{"formula": "Bi3InSe6", "sg": "R3m, #160", "xc": "PET-OMAD-S+D3(BJ) (machine-learned potential)", "cell volume per atom [Å³ per atom]": 25.7}
{"formula": "W2Se3Te", "sg": "P3m1, #156", "case": "(0001) biaxial strain, ε = +1.5%", "xc": "optB88-vdW", "cell volume per atom [Å³ per atom]": 23.3}
{"formula": "ZrTi3S8", "sg": "R-3m, #166", "case": "pressure: 3 GPa", "xc": "r²SCAN", "lowest zone-center optical phonon frequency (negative if imaginary) [cm-1]": -60.37}
{"formula": "In2VAsO8", "sg": "Amm2", "xc": "GGA-PBEsol", "mean clamped-ion dielectric constant": 3.971, "Tr(κL)/3 at 300 K [W/(m K)]": 8.729, "Tr(κL)/3 at 300 K with zero isotopic mass variance [W/(m K)]": 8.737, "zero-frequency electronic refractive index (directional average)": 1.993}
{"formula": "YSH", "sg": "P63/mmc, #194", "xc": "optPBE-vdW", "calculated bandgap [eV]": 2.22}
{"formula": "Nb3MoC2N2", "sg": "Pmm2, #25", "xc": "PET-OMat-S (machine-learned potential)", "cell volume per atom [Å³ per atom]": 11.1}
{"formula": "MgMoN2", "sg": "P63mc", "xc": "LDA", "remark": "doubtful: it includes the strain energy of another functional's geometry", "formation enthalpy [eV/atom]": -0.95}
{"formula": "LaV2CoIr", "sg": "Cmcm", "xc": "r²SCAN", "remark": "without LO-TO splitting", "highest-frequency Γ mode without LO–TO splitting [cm-1]": 333}
{"formula": "PtCuS2", "sg": "Pmna", "xc": "PET-OMAD-S (machine-learned potential)", "G_Hill [GPa]": 18.46, "E_Hill [GPa]": 51.99, "Poisson's ratio (Voigt–Reuss–Hill average)": 0.408, "vL (polycrystal) [km s⁻¹]": 3.969, "transverse elastic wave velocity in the polycrystal [km s⁻¹]": 1.562, "Debye temperature from elastic constants [K]": 202.2}
{"formula": "Hf3S5Te", "sg": "P3m1", "xc": "rVV10", "remark": "without LO-TO splitting", "highest-frequency Γ mode without LO–TO splitting [cm-1]": 313}
{"formula": "CdTiWO6", "sg": "P312, #149", "xc": "r²SCAN", "harmonic average of the effective mass of holes over crystal directions [m₀]": 1.020}
{"formula": "Hg5Se2Te3", "sg": "R3m, #160", "case": "-0.75% [1-100] uniaxial strain", "xc": "HSE", "elastic strain energy [meV atom⁻¹]": 0.271, "longitudinal stress in uniaxial tension (+) or compression (−) [GPa]": -0.369}
{"formula": "CsCuTe", "sg": "P-6m2, #187", "xc": "GGA-PBEsol", "Debye temperature from elastic constants [K]": 189.4}
{"formula": "HfZrCSi", "sg": "Pmn21, #31", "xc": "r²SCAN", "remark": "doubtful: it includes the strain energy of another functional's geometry", "formation enthalpy [eV/atom]": -0.53}
{"formula": "Ag2ZnSiTe4", "sg": "I-42m, #121", "xc": "PET-OMat-S (machine-learned potential)", "K0 [GPa]": 40}
{"formula": "HfZrCr4", "sg": "F-43m, #216", "xc": "r²SCAN", "cell volume per atom [Å³ per atom]": 14.8}
{"formula": "Fe2PdPt", "sg": "I-4m2", "xc": "GGA-PBEsol", "net spin moment [μ_B/atom]": 1.63}
{"formula": "D022 NbAl3", "xc": "r²SCAN", "remark": "doubtful", "resistivity ρ at 300 K [micro-ohm cm]": 24.0}
{"formula": "Ni2Ga2Al", "sg": "P-3m1, #164", "case": "(0001) biaxial strain, ε = +0.5%", "xc": "r²SCAN", "relative change in the (0001) interplanar spacing [%]": -0.192}
{"formula": "rocksalt InTe", "case": "(111)-plane biaxial strain: +2.4%, cell clamped out of plane", "experiment": "unstrained InTe (I4/mcm): band gap 0.22 eV (polycrystal, optical absorption)", "xc": "rSCAN", "calculated bandgap [eV]": 0.00}
{"formula": "Ca2TiO4", "sg": "I4/mmm", "xc": "M06-SX", "calculated smallest direct gap [eV]": 4.335}
{"formula": "Ta3Ru4Cu", "sg": "Pmmm, #47", "xc": "r²SCAN", "a [Å]": 3.229, "unit-cell edge length b [Å]": 4.309, "lattice constant c [Å]": 8.632, "mass per unit volume [g/cm³]": 13.97, "mean nearest-neighbor separation [Å]": 2.624, "shortest center-to-vertex distance in the Cu coordination polyhedron [Å]": 2.692}
{"formula": "B3PAsSb", "sg": "P3m1, #156", "case": "pressure: 2 GPa", "xc": "N12", "calculated smallest direct gap [eV]": 1.596}
{"formula": "orthorhombic RuB2", "case": "[001]–[100] shear strain: +2.25%", "xc": "PET-OMat-S (machine-learned potential)", "remark": "without LO-TO splitting", "highest-frequency Γ mode without LO–TO splitting [cm-1]": 802}